DFT results

formula, symmetry, system, method, result, measured
Ba2Cu3, R-3m, -, DFT (r2SCAN), lattice constant a 4.457 Å; lattice constant c 25.05 Å; density 5.377 g/cm³; mean distance to the nearest neighbour 3.000 Å; mean distance from Cu to its 3 nearest neighbours 2.810 Å, -
USbTe, P4/nmm, -, DFT (PBEsol), lattice constant a 4.247 Å; lattice constant c 8.825 Å; density 10.17 g/cm³; mean distance to the nearest neighbour 3.074 Å; mean distance from Sb to its 8 nearest neighbours 3.110 Å, "a = 4.319, c = 9.057 Å (diffraction)"
TiCoB3, Cmcm, -, DFT (r2SCAN), lattice constant a 3.120 Å; lattice constant b 17.42 Å; lattice constant c 3.004 Å; density 5.665 g/cm³; mean distance to the nearest neighbour 1.923 Å; mean distance from Ti to its 12 nearest neighbours 2.352 Å, -
CsRb3Pt2Bi4, Amm2, -, hybrid DFT (HSE06), lattice constant a 7.013 Å; lattice constant b 7.589 Å; lattice constant c 14.77 Å; density 6.824 g/cm³; mean distance to the nearest neighbour 3.085 Å; mean distance from Bi to its 3 nearest neighbours 2.818 Å, -
3C-silicon carbide, F-43m, -, hybrid DFT (HSE06), lattice constant a 4.349 Å; density 3.238 g/cm³; mean distance to the nearest neighbour 1.883 Å; mean distance from Si to its 4 nearest neighbours 1.883 Å, "a = 4.36 Å (3C, 300 K), density = 3.2 g/cm³ (β, powder)"
LaAuO2, P2/c, -, hybrid DFT (HSE06), lattice constant a 3.920 Å; lattice constant b 8.384 Å; lattice constant c 5.831 Å; density 8.364 g/cm³; mean distance to the nearest neighbour 2.223 Å; β of the conventional cell 130.3 °, -
ZrNbGa, P4/nmm, -, DFT (r2SCAN), lattice constant a 3.859 Å; lattice constant c 7.617 Å; density 7.433 g/cm³; mean distance to the nearest neighbour 2.782 Å; mean distance from Ga to its 9 nearest neighbours 2.814 Å, -
Te2As2S, -, 2D form, HSE06+D3, lattice constant a 3.867 Å; mean distance to the nearest neighbour 2.735 Å; height between the outermost atoms 6.343 Å, -